Simulation summary

When LaCo2P2 (I4/mmm) is measured, the ordered moment is 0.44 μB (tetragonal ThCr2Si2-type, for Co, neutron powder diffraction). According to DFT-PBE, ThCr2Si2-type LaCo2P2 (space group I4/mmm) has a density of states within about 0.2 eV of the Fermi level of 0.727 states/eV per atom, a spin polarisation near the Fermi level of 38.17 % and a largest spin moment on one atom of 0.379 μB.

At the CHGNet 0.3.0+D3(BJ) (machine-learned potential) level, Hf3S8Zr (space group C2/m) (+1% uniaxial strain along [001]) shows a volume of 22.2 Å³/atom.

At the DFT-PBEsol level, AgAuIn2Ni2 (space group P-6m2) (remark: doubtful) shows a density of states within about 0.2 eV of the Fermi level of 0.538 states/eV per atom.

At the DFT-PBEsol level, AlCu2Pt (space group C2/m) shows a density of states within about 0.2 eV of the Fermi level of 0.301 states/eV per atom and a mean Fermi velocity of 8.380 10⁵ m/s.

According to DFT-PBEsol, GeSiN2O (space group P21) (+2.4% biaxial strain in the (001) plane) has a hole mass (harmonic mean over directions) of 4.698 m_e, an energy relative to the unstrained cell of 11.34 meV/atom and a mean in-plane stress, positive in tension of 5.873 GPa.

At the revTPSS level, Al2BaHfO6 (space group P4/mmm) (at 5 GPa) shows a volume of 10.2 Å³/atom.

At the MS2 level, MoRu11 (space group Pmm2) (+3% uniaxial strain along [100]) shows a volume of 13.6 Å³/atom.

At the DFT-PBEsol level, a two-dimensional crystal of Hf3S4Se2 (remark: doubtful) shows a lattice constant b of 18.87 Å.

At the HSE03 level, a sheet of NiO (+0.75% biaxial strain in its plane) (remark: doubtful: this k-mesh is coarse for a metal) shows a work function of 4.84 eV.

At the PBE+D3(BJ) level, Hf2Ta2TiSe10 (space group P3m1) (+1% biaxial strain in the (0001) plane) shows a density of states within about 0.4 eV of the Fermi level of 0.359 states/eV per atom, an energy relative to the unstrained cell of 1.826 meV/atom and a mean in-plane stress, positive in tension of 1.343 GPa.

According to DFT-PBE, Ag2Cu3InSn2 (space group Pm) (+2% uniaxial strain along [010]) has a density of states within about 0.2 eV of the Fermi level of 0.321 states/eV per atom, an energy relative to the unstrained cell of 1.144 meV/atom and a uniaxial stress, positive in tension of 1.048 GPa.

At the DFT-PBE level, SrMgVO4 (space group I4mm) (at 5 GPa) shows a change in volume of -3.352 %.

As measured, Al2O3 (R-3c) has a volume of 8.47 Å³/atom (diffraction). According to PET-MAD-S 1.6 (machine-learned potential), aluminium oxide (space group R3m) has a volume of 9.1 Å³/atom.

At the DFT-PBEsol level, GeMgO2 (space group Amm2) shows a volume of 11.6 Å³/atom.

Measurements on K2ReI6 (Pc) find a volume of 38.75 Å³/atom (295 K, diffraction). At the PET-OMat-S (machine-learned potential) level, K2ReI6 (space group Fm-3m) (remark: not the ground state) shows a volume of 42.4 Å³/atom.

According to Stillinger-Weber (force field), S3SeZn4 (space group P3m1) (+1% biaxial strain in the (0001) plane) has an energy relative to the unstrained cell of 1.582 meV/atom and a mean in-plane stress, positive in tension of 1.239 GPa.

At the MACE-MPA-0 (machine-learned potential) level, CN3Zr4 (space group Pmmm) shows a shear modulus (Hill average) of 156.9 GPa and a Young's modulus (Hill average) of 389.5 GPa.

According to PBE+D3(BJ), Se8Sn2TiZr (space group P2/m) has a density of states within about 0.4 eV of the Fermi level of 0.303 states/eV per atom.

Experimentally, SiO2 (P3221) at ambient pressure has a volume of 12.55 Å³/atom (diffraction). At the PW91 level, silicon dioxide (space group P3_121) (at 5 GPa) shows a volume of 11.9 Å³/atom.

According to DFT-r2SCAN, Ge4NbTi (space group Amm2) has a density of states within about 0.2 eV of the Fermi level of 0.522 states/eV per atom.

At the SevenNet-l3i5 (machine-learned potential) level, BIn5N6 (space group Cm) (remark: without LO-TO splitting) shows a highest zone-center phonon frequency of 752 cm-1.

In the lab, Al2O5Si (Pnma) shows a volume of 10.38 Å³/atom (298 K, diffraction). At the rigid-ion Morse (force field) level, sillimanite (Al2O5Si) shows a volume of 10.0 Å³/atom.

When LiF (Fm-3m) is measured, the highest zone-centre phonon is 305.2 cm⁻¹. According to rev-vdW-DF2, lithium fluoride (space group I4/mmm) (remark: without LO-TO splitting) has a highest zone-center phonon frequency of 457 cm-1.

At the DFT-PBEsol level, Cl3P3Sb2V2 (space group Pmm2) (at 1.5 GPa) shows a lattice constant a of 3.341 Å, a lattice constant b of 8.954 Å, a lattice constant c of 6.938 Å, a density of 4.357 g/cm³, a mean distance to the nearest neighbour of 2.364 Å and a shortest distance from Sb to its first shell of neighbours of 2.634 Å.